* B19 TiPt, +3.38% shear strain between [100] and [010]: LDA electronic density of states near the Fermi level (within about 0.2 eV) 1.009 states/eV per atom, Fermi velocity averaged over the Fermi surface 3.413 10⁵ m/s, strain energy per atom 4.093 meV atom⁻¹, tangential stress 2.576 GPa
* Pt3Si2 [R-3m], on the lattice of Co3Si2: optPBE-vdW electronic density of states near the Fermi level (within about 0.2 eV) 0.374 states/eV per atom
* BaInAu<sub>2</sub>Zn [No. 119]: r²SCAN-L electronic density of states near the Fermi level (within about 0.2 eV) 0.534 states/eV per atom
* V2Te [P4/nmm]: LDA (VWN) electronic density of states near the Fermi level (within about 0.2 eV) 0.907 states/eV per atom
* PtAg<sub>3</sub> [No. 221], +2% biaxial strain in the (111) plane: r²SCAN+SOC electronic density of states near the Fermi level (within about 0.2 eV) 0.292 states/eV per atom, strain energy per atom 8.175 meV atom⁻¹, mean in-plane stress σ<sub>∥</sub> (positive = tensile) 3.751 GPa
* Nb<sub>4</sub>AsP<sub>3</sub> [No. 5]: HSE12s electronic density of states near the Fermi level (within about 0.2 eV) 0.085 states/eV per atom
* RhNi [No. 123]: GGA-PBEsol electronic density of states near the Fermi level (within about 0.2 eV) 1.652 states/eV per atom, Fermi velocity averaged over the Fermi surface 3.147 10⁵ m/s, Voigt–Reuss–Hill shear modulus 122.2 GPa, aggregate Young's modulus Y (VRH) 317.3 GPa, elastic constant C<sub>11</sub> 430.5 GPa, elastic constant C<sub>12</sub> 151.6 GPa
* HfFe<sub>4</sub>Au [No. 216]: r²SCAN electronic density of states near the Fermi level (within about 0.2 eV) 0.450 states/eV per atom, spin polarization around the Fermi energy -16.57 %, largest on-site spin moment 2.631 Bohr magnetons
* NbRuNiAl [F-43m]: r²SCAN+rVV10 electronic density of states near the Fermi level (within about 0.2 eV) 0.925 states/eV per atom, Fermi velocity averaged over the Fermi surface 2.970 10⁵ m/s
* MgCeSn [I4/mmm]: WC electronic density of states near the Fermi level (within about 0.2 eV) 3.246 states/eV per atom, spin polarization around the Fermi energy 77.61 %, largest on-site spin moment 0.689 Bohr magnetons [experimental value: MgCeSn (Pnma): ordered moment 1.45 μB (for Ce, 2 K, neutron powder diffraction)]
* BaAl [No. 221]: HSE03 electronic density of states near the Fermi level (within about 0.2 eV) 0.718 states/eV per atom, Fermi velocity averaged over the Fermi surface 5.609 10⁵ m/s
* Heusler FeCo<sub>2</sub>Ga, +1.6% biaxial strain in the (001) plane: rSCAN electronic density of states near the Fermi level (within about 0.2 eV) 0.430 states/eV per atom, Fermi velocity averaged over the Fermi surface 4.626 10⁵ m/s, spin polarization around the Fermi energy -14.32 %, largest on-site spin moment 2.930 Bohr magnetons